First-principles data

NbV₂O₆ (P1, no. 1) / r2SCAN+U and HSE06 (remark: signs depend on the cell's orientation) / e21 component of the piezoelectric stress tensor 0.27 C m⁻² / e22 component of the piezoelectric stress tensor -0.49 C m⁻² / e23 component of the piezoelectric stress tensor -0.85 C m⁻² / e24 component of the piezoelectric stress tensor -0.19 C m⁻² / e25 component of the piezoelectric stress tensor 0.02 C m⁻² / e26 component of the piezoelectric stress tensor -0.31 C m⁻²
Ba₂NiN₂ (I4/mmm, no. 139), at 300 K / r2SCAN meta-GGA / median phonon MFP for thermal transport 23 nm / median speed of heat-carrying phonons 1.9 km/s / median phonon lifetime (heat-carrying modes) 10 ps
TeSe (P1), at 600 K / r2SCAN+rVV10 / median phonon group velocity (heat-carrying modes, minimum-κ direction) 0.93 km/s / median phonon scattering time for heat-carrying modes in the direction of poorest heat conduction 4.8 ps
Nb₃Ga₂ (P4/mbm, no. 127) / r2SCAN meta-GGA / average Nb vibrational frequency ω_av 183 cm-1 / average Ga vibrational frequency ω_av 212 cm-1
TaRhSi (Pnma, no. 62) / HSE06 + SOC / undoped Seebeck coefficient α at 300 K (scattering rate ∝ DOS) -14 μV/K / undoped Seebeck coefficient α at 600 K (scattering rate ∝ DOS) -25 μV/K / undoped Seebeck coefficient α at 900 K (scattering rate ∝ DOS) -27 μV/K
Bi₃InSn₂Se₈ (C2/m, no. 12) / r2SCAN + SOC (remark: The undoped crystal's own electrons and holes change the coefficient by 10 μV/K or more up to 10²⁰ per cm³ at 300 K, up to 10²⁰ at 600 K and up to 10²¹ at 900 K, and the second set's often at heavier doping and lower temperature too. Those values, of which some even have their sign reversed, hang on the gap, and on giving electrons and holes the same relaxation time. r2SCAN usually makes a gap too narrow. HSE06 gives these bands a gap of 0.08 eV) / σ_3/τ (undoped, 300 K) 0.37 ×10¹⁸ per Ω m s / σ_3/τ (undoped, 600 K) 0.68 ×10¹⁸ per Ω m s / σ_3/τ (undoped, 900 K) 0.87 ×10¹⁸ per Ω m s
Na₃Al(HPO₄)(PO₄)(OH) (C2/m, no. 12), electron carriers / HSE06 + SOC / max. power factor/τ (T = 300 K) 3.0 ×10¹⁰ W/(m K² s) / max. power factor/τ (T = 600 K) 8.3 ×10¹⁰ W/(m K² s) / max. power factor/τ (T = 900 K) 15 ×10¹⁰ W/(m K² s)
LiNi₂P₃O₁₀ (P2₁/m, no. 11), at 300 K / r2SCAN+U / wavenumber below which vibrational modes carry 50% of the heat current 72 cm-1 / wavenumber below which vibrational modes carry 90% of the heat current 163 cm-1
KNaGdNbO₅ (P4/nmm, no. 129), at 300 K / r2SCAN meta-GGA / 3rd-order/2nd-order force ratio in percent for thermal displacements with classical statistics 16 / four-phonon percentage of the total scattering rate of heat-carrying phonons 14 / 100 × κ_C/(κ_P + κ_C) 17
MnIn₂SnO₆ (R3, no. 146) / r2SCAN+U / specific heat c_v at 298 K 0.395 J/g·K
AuS₂O₆F₂ (P1̄, no. 2) / r2SCAN+rVV10 (remark: has imaginary modes; without LO-TO splitting) / highest optical phonon frequency at Γ 1320 cm-1
Na₂MnTiS₄ (P2/m, no. 10) / r2SCAN meta-GGA / vibrational free energy at 50 K 35 meV/atom / vibrational free energy at 100 K 33 meV/atom / vibrational free energy at 200 K 17 meV/atom / vibrational free energy at 298 K -9 meV/atom / vibrational free energy at 600 K -130 meV/atom / vibrational free energy at 1000 K -351 meV/atom
NaGeTaO₅ (C2/c, no. 15), valence-band holes / r2SCAN + SOC (remark: The holes are so heavy that they may hop rather than move in bands, which the calculation assumes) / Seebeck coefficient at 600 K and a carrier concentration of 1e+18 cm⁻³ 823 μV/K / Seebeck coefficient at 600 K and a carrier concentration of 1e+19 cm⁻³ 625 μV/K / Seebeck coefficient at 600 K and a carrier concentration of 1e+20 cm⁻³ 426 μV/K / Seebeck coefficient at 600 K and a carrier concentration of 1e+21 cm⁻³ 230 μV/K
WO2F2 (Cmcm), at 600 K / r2SCAN+rVV10 / κ_ph 3.6 W m⁻¹ K⁻¹ / isotope-pure lattice thermal conductivity (LTC) 3.6 W m⁻¹ K⁻¹ / κ_L at 100 nm grain size 3.3 W m⁻¹ K⁻¹ / lattice thermal diffusivity 1.2 mm²/s / constant-volume volumetric heat capacity ρc_v 3.03 MJ/(m³ K) / C_v-weighted anharmonic phonon linewidth as % of frequency 4.9
X2-Sc2SiO5 (C2/c) / r2SCAN meta-GGA / static dielectric constant κ 13.3
BeGeAs₂ (I4̄2d, no. 122), valence-band holes / r2SCAN + SOC (remark: The undoped crystal's own electrons and holes change the coefficient by 10 μV/K or more up to 10¹⁸ per cm³ at 900 K, and the second set's often at heavier doping and lower temperature too. Those values hang on the gap, and on giving electrons and holes the same relaxation time. r2SCAN usually makes a gap too narrow. HSE06 gives these bands a gap of 1.19 eV) / Seebeck coefficient at 900 K and a carrier concentration of 1e+18 cm⁻³ 491 μV/K / Seebeck coefficient at 900 K and a carrier concentration of 1e+19 cm⁻³ 415 μV/K / Seebeck coefficient at 900 K and a carrier concentration of 1e+20 cm⁻³ 232 μV/K / Seebeck coefficient at 900 K and a carrier concentration of 1e+21 cm⁻³ 95 μV/K
hexagonal dysprosium trihydride, valence-band holes / HSE06 hybrid DFT / Seebeck coefficient at 900 K and a carrier concentration of 1e+18 cm⁻³ 45 μV/K / Seebeck coefficient at 900 K and a carrier concentration of 1e+19 cm⁻³ 164 μV/K / Seebeck coefficient at 900 K and a carrier concentration of 1e+20 cm⁻³ 123 μV/K
β-barium borate / r2SCAN meta-GGA (remark: without LO-TO splitting) / highest optical phonon frequency at Γ 1548 cm-1
Ag2CuPtO4 (P2/m), at 300 K / r2SCAN meta-GGA / wavenumber below which vibrational modes carry 50% of the heat current 127 cm-1 / wavenumber below which vibrational modes carry 90% of the heat current 269 cm-1
yavapaiite-type BaSn(PO₄)₂, valence-band holes / r2SCAN + SOC / Seebeck coefficient at 600 K and a carrier concentration of 1e+18 cm⁻³ 761 μV/K / Seebeck coefficient at 600 K and a carrier concentration of 1e+19 cm⁻³ 563 μV/K / Seebeck coefficient at 600 K and a carrier concentration of 1e+20 cm⁻³ 365 μV/K / Seebeck coefficient at 600 K and a carrier concentration of 1e+21 cm⁻³ 174 μV/K
zinc germanate (R3̄, no. 148) / r2SCAN meta-GGA / static dielectric constant κ 7.9; vs experiment: static permittivity 7.02 (polycrystal, infrared dispersion analysis)
MnP-type nickel monosilicide / r2SCAN meta-GGA / average Ni vibrational frequency ω_av 215 cm-1 / average Si vibrational frequency ω_av 313 cm-1
CeCr2Al20 (Fd-3m) / r2SCAN meta-GGA / upper limit of the phonon spectrum 421 cm-1 / mean phonon frequency 238 cm-1 / Debye temperature from the first moment of the phonon density of states 456 K / width of the widest forbidden frequency range between phonon bands 13 cm-1 / phonon zero-point energy E_ZP 44.2 meV/atom / specific heat c_v at 298 K 0.650 J/g·K
MgTiO3 (P-1), at 600 K / r2SCAN meta-GGA / median phonon MFP for thermal transport 21 nm / median speed of heat-carrying phonons 3.7 km/s / median phonon lifetime (heat-carrying modes) 5.1 ps